* TaBiV2O10 (space group Pm): LDA mean atomic volume 13.3 Å³/atom
* rhombohedral ordered In₀.₅Al₀.₅P₀.₅Sb₀.₅ (space group R3m): PW91 calculated band gap 0.00 eV
* orthorhombic Ni₅Pd₄Fe₂Mn (space group Pmm2): r²SCAN DOS within ~0.4 eV of E_F 0.550 states/eV per atom, spin polarisation near the Fermi level -49.75 %, largest local spin magnetic moment μ_spin 3.772 μ_B
* tetragonal In (space group I4/mmm): PBE DOS within ~0.4 eV of E_F 0.484 states/eV per atom, frequency of the highest optical mode at Γ in the computed cell 90.08 cm⁻¹
* β-Al₂Ca₃N₄: GLLB-SC electron band mass 0.37 m₀
* tetragonal TaScO₄ (space group P4̄m2): MACE-MPA-0 (machine-learned potential) (remark: without LO-TO splitting) top zone-centre optical mode 647 cm⁻¹
* rhombohedral ordered AlSe₀.₅S₀.₅ (space group R3m): optB88-vdW electron band mass 0.49 m₀
* rhombohedral ordered HTa₀.₅Nb₀.₅O₃ (space group R3): MACE-MPA-0 (machine-learned potential) heat of formation -2.09 eV per atom
* cubic RuTiTe (space group F4̄3m), +4.5% biaxial strain parallel to (111): rSCAN calculated lowest direct bandgap 1.076 eV
* cubic RhAl₃N (space group Pm3̄m): PET-OMat-S (machine-learned potential) (remark: without LO-TO splitting) top zone-centre optical mode 583 cm⁻¹
* rhombohedral NiPSe₃ (space group R3): rev-vdW-DF2 calculated lowest direct bandgap 0.256 eV; vs measured: NiPSe3 (C2/m): optical gap = 1.2 eV
* LuTaO4 (space group P-4m2), at 3 GPa: optB88-vdW mean atomic volume 11.0 Å³/atom; vs measured: LuTaO4 (P2/c) at ambient pressure: volume = 11.92 Å³/atom (diffraction)
* Y2NiSi3 (space group P-6m2): PBEsol DOS within ~0.2 eV of E_F 0.745 states/eV per atom
* TiZrSeS₃O₂, two-dimensional crystal, +2% equibiaxial in-plane strain: LDA (remark: doubtful) electron band mass 0.64 m₀
* tetragonal Al₂CuNi (space group P4/mmm): PBEsol DOS within ~0.2 eV of E_F 0.236 states/eV per atom
* triclinic Co₂CaSi₂O₈ (space group P1): PBE+U largest local spin magnetic moment μ_spin 3.070 μ_B
* Cu2ScGaO4 (space group P-3m1): PBE (remark: doubtful) hole effective mass m_h* harmonically averaged over directions 1.240 m₀
* trigonal AlGa₂As₃ (space group P3m1): GFN1-xTB (tight binding) modulus of rigidity (Hill average) 28.22 GPa, Hill-averaged Young's modulus 72.74 GPa, elastic stiffness constant C11 98.93 GPa, elastic stiffness constant C12 37.62 GPa, elastic stiffness constant C13 34.33 GPa, elastic stiffness constant C33 106.3 GPa
* PbFCl-type ZrOS, uniaxial [110] strain of -1%: PBE mean atomic volume 13.8 Å³/atom; vs measured: unstrained ZrOS (P213): volume = 15.40 Å³/atom (diffraction)
* orthorhombic ZrGeO₄ (space group Cmmm): PBEsol heat of formation -2.54 eV per atom
* 1T-TiSe₂ (space group P3̄m1): optB88-vdW DOS within ~0.2 eV of E_F 0.258 states/eV per atom, mean Fermi velocity ⟨v_F⟩ 3.267 10⁵ m/s, modulus of rigidity (Hill average) 24.67 GPa, Hill-averaged Young's modulus 60.64 GPa, elastic stiffness constant C11 114.4 GPa, elastic stiffness constant C12 25.96 GPa; vs measured: C11 = 120 GPa (trigonal, single crystal, inelastic neutron scattering), C12 = 42 GPa (trigonal, single crystal, inelastic neutron scattering)
* orthorhombic Ni₃Pt₃Fe₂ (space group Cmmm), uniaxial [010] strain of +1.5%: MACE-MPA-0 (machine-learned potential) ΔE vs. the undeformed cell 1.859 meV atom⁻¹, uniaxial tensile stress (negative in compression) 3.028 GPa
* B3 AlAs, -3% biaxial strain parallel to (001): r²SCAN ΔE vs. the undeformed cell 16.41 meV atom⁻¹, average in-plane stress (σ_xx + σ_yy)/2 (tensile > 0) -3.951 GPa
* hexagonal MnTe (space group P6₃/mmc): r²SCAN bulk modulus B 53 GPa; vs measured: MnTe (F-43m): bulk modulus = 37 GPa (film, from Brillouin-scattering elastic constants)